Computed values

1. orthorhombic ordered Mo0.5W1.5Ta (Cmm2): PET-OMAD-S (machine-learned potential) bulk elastic modulus 243 GPa
2. tetragonal copper cadmium titanium sulfide (Cu2CdTiS4) (I-42m): AM05 electron band mass 0.81 m₀
3. CsRbNa2Ti2O6 (Amm2): LDA computed VBM–CBM gap 3.39 eV
4. orthorhombic intermetallic VRh (Cmmm), (100) biaxial strain, ε = +1.5%: HISS wavenumber of the lowest-lying optical phonon at the Brillouin zone centre (negative if imaginary) 154.1 cm^-1
5. Mg2Mn5STe6 (R3m): HSE (remark: not the ground state) computed VBM–CBM gap 1.44 eV
6. Cu2STe (R3m): PET-OMAD-S (machine-learned potential) ΔE_f -0.10 eV per atom
7. tetragonal intermetallic Ti3ReCo2 (P4/mmm): HSE density of electronic states g(E) within roughly 0.2 eV on either side of the Fermi level 0.476 states/eV per atom, elastic stiffness coefficient c11 256.2 GPa, elastic stiffness coefficient c12 283.2 GPa, elastic stiffness coefficient c13 98.51 GPa, elastic stiffness coefficient c33 410.4 GPa, elastic stiffness coefficient c44 78.63 GPa
8. orthorhombic ordered Mg0.25Cd0.75Se0.5Te0.5 (Cmm2): WC computed minimum direct band gap 0.739 eV
9. tetragonal intermetallic HfScAg8 (P4/m): r²SCAN ΔE_f -0.10 eV per atom
10. trigonal Al2NP (P3m1): mBJ electron band mass 0.25 m₀
11. hexagonal lutetium copper germanide (LuCuGe) (P63/mmc): r²SCAN+SOC computed VBM–CBM gap 0.00 eV
12. rhombohedral intermetallic LaAuCo2 (R3m): r²SCAN crystallographic density D_x 9.579 g/cm³, mean nearest-neighbour distance 2.635 Å, unit-cell parameter a 4.130 Å, c 15.97 Å, average Co-site bond length (first coordination sphere) 2.678 Å
13. tetragonal intermetallic Au2AgZn (P4/mmm), pressure: 4 GPa: HISS density of electronic states g(E) within roughly 0.2 eV on either side of the Fermi level 0.234 states/eV per atom, avg. Fermi velocity v_F 11.72 10⁵ m/s
14. TaZrS3Te (P3m1): HSE06+D3(BJ) volume per atom 21.2 Å³ per atom
15. CrB-type yttrium monosilicide (Cmcm), +1.6% [100] uniaxial strain: PET-OMat-S (machine-learned potential) volume per atom 21.9 Å³ per atom
16. skippenite (Bi2Se2Te) (R-3m), +1.5% biaxial strain in the (0001) plane: SCAN+rVV10 energy relative to the unstrained structure 2.946 meV per atom, mean in-plane stress σ_∥ (positive = tensile) 1.062 GPa
17. CoPd2In2 (P3m1): HSE (remark: doubtful) wavenumber of the lowest-lying optical phonon at the Brillouin zone centre (negative if imaginary) 84.62 cm^-1
18. monoclinic ordered Bi2Se0.5Te2.5 (C2/m): SevenNet-0+D3(BJ) (machine-learned potential) ΔE_f -0.29 eV per atom
19. orthorhombic silver selenate (Ag2SeO4) (Fddd): GGA-PBEsol volume per atom 14.5 Å³ per atom; vs experimental value: volume 14.60 Å³/atom (diffraction)
20. tetragonal intermetallic Mg2Sc2Ni (I4/mmm), (001) biaxial strain, ε = -2%: HSE computed VBM–CBM gap 0.00 eV
21. orthorhombic ordered Ba0.25Sr0.5Ca0.25Se (Cmmm), (010) biaxial strain, ε = +1.5%: LDA energy relative to the unstrained structure 4.526 meV per atom, mean in-plane stress σ_∥ (positive = tensile) 1.756 GPa
22. orthorhombic Mo6B3C (Amm2), (001) biaxial strain, ε = -0.5%: r²SCAN density of electronic states g(E) within roughly 0.2 eV on either side of the Fermi level 0.473 states/eV per atom
23. monoclinic intermetallic Ba2Co3IrCu2 (Pm): r²SCAN+rVV10 (remark: doubtful: it includes the strain energy of another functional's geometry) enthalpy of mixing ΔH_mix from the R3m end members BaIr2Cu and BaCo2Cu -40.07 meV per atom
24. monoclinic Pt2SnS2Se4 (Cm): r²SCAN+D3(BJ) ΔE_f -0.49 eV per atom